| Crystal | Space group | System | Theory | Remark | Work function Φ [eV] | experiment |
|---|---|---|---|---|---|---|
| MnP-type PtGe | Pnma | (010) surface, 3.7 Å film | DFT (PBEsol) | - | 4.97 | - |
| hcp In | P6_3/mmc, no. 194 | (0001) surface plane, 13.2 Å film | DFT-LDA | - | 4.11 | In (tetragonal, In type, I4/mmm): work function 4.08 eV |
| WSi2 | - | (001)-cut slab, about 8 Å thick, with As for the outermost Si | DFT (PBEsol) | - | 4.85 | - |
| Cu4Al | R-3m, no. 166 | (0001) surface plane, 10.4 Å film | PBE+D2 | - | 4.78 | - |
| hcp Zr | - | (10-10) surface plane, 11.0 Å film | DFT (PBEsol) | - | 3.89 | Zr (P63/mmc): work function 4.05 eV (thermionic) |
| L12 Ni3Fe | - | (111) surface plane, 4.0 Å film | DFT (PBEsol) | - | 5.12 | - |
| NbSnS2Se2 | Cm | sheet, 1 layer | rev-vdW-DF2 | doubtful | 5.67 | - |
| blue gold (AuIn2) | - | (111) surface plane, 3.8 Å film | r2SCAN meta-GGA | - | 4.15 | - |
| TiTaRu2 | P4/mmm, no. 123 | (110) surface plane, 6.5 Å film | r2SCAN meta-GGA | - | 4.65 | - |
| Cu | - | (0001) film, about 8 Å thick, with Ru for the outermost Cu | DFT (PBEsol) | - | 5.65 | - |
| Si2CGe | P3m1, no. 156 | (11-20) surface plane, 3.4 Å film | DFT (PBEsol) | - | 4.55 | - |
| ZnSiAsBi | R3m | (11-20) surface, 6.2 Å film | vdW-DF-C09 | - | 4.72 | - |
| delta-Ni2Al3 | P-3m1, no. 164 | (10-10) surface plane, 10.5 Å film | vdW-DF-C09 | - | 4.40 | - |
| 1T-TaS2 | - | freestanding sheet, 1 layer | rev-vdW-DF2 | - | 5.26 | TaS2 (P-3m1): work function 5.2 eV |
| Co2NiSi6 | P-3m1, no. 164 | (11-20) surface plane, 3.8 Å film | DFT (PBEsol) | - | 4.78 | - |
| Pt2GeSi | - | (100) film, about 8 Å thick ({110} on the underlying tetragonal axes), with Ta for the outermost Ge | DFT-LDA | - | 4.88 | - |
| orthorhombic NiGe | Pnma | (001) surface, 5.7 Å film | DFT (PBEsol) | - | 4.38 | - |
| NbWSi4 | C2/m, no. 12 | (100) surface plane, 4.0 Å film | rev-vdW-DF2 | - | 4.56 | - |
| β-tin Si | - | (110) surface plane, 10.2 Å film | DFT-LDA | - | 5.04 | Si (Fd-3m): work function 4.7 eV (single crystal, (110) face, clean reconstructed surface) |
| Ge | Ia-3, no. 206 | (110) surface plane, 9.8 Å film, hydrogen-capped | BLYP | doubtful | 4.12 | - |
| CdNiO2 | P3m1 | (11-20) surface, 9.8 Å film | DFT (PBE) | - | 4.09 | - |
| YB2 | - | (11-20) film, about 12 Å thick, with Lu for the outermost Y | PBE+rVV10L | - | 3.41 | - |
| WS2 | Pmn2_1, no. 31 | freestanding sheet, 1 layer | rev-vdW-DF2 | doubtful | 5.78 | WS2 (2H monolayer, P63/mmc): work function 4.95 eV (monolayer, doped, UPS) |
| rutile VO2 | - | (001) surface plane, 7.0 Å film | DFT (PBEsol) | - | 4.70 | VO2 (P21/c): work function 4.81 eV |